Simulation summary

formula, space group, case, experiment, functional, result
plumbous oxide, Amm2, -, "PbO (P4/nmm): smallest direct gap = 2.84 eV (300 K, optical absorption)", GGA-PBEsol, computed smallest direct gap 1.273 eV
Hf2WS2Se4, P3m1, +2.4% uniaxial strain along [1-100], -, rev-vdW-DF2, mean transverse strain -0.527 %
NiAuPd3Al, P-6m2, on the lattice of NiAuPd3In, -, HSE, computed band gap 0.00 eV
CoAg6Al, P4/mmm, -, -, WC, density of states within about 0.4 eV of the Fermi level 0.589 states/eV per atom; largest spin moment on one atom 1.727 μB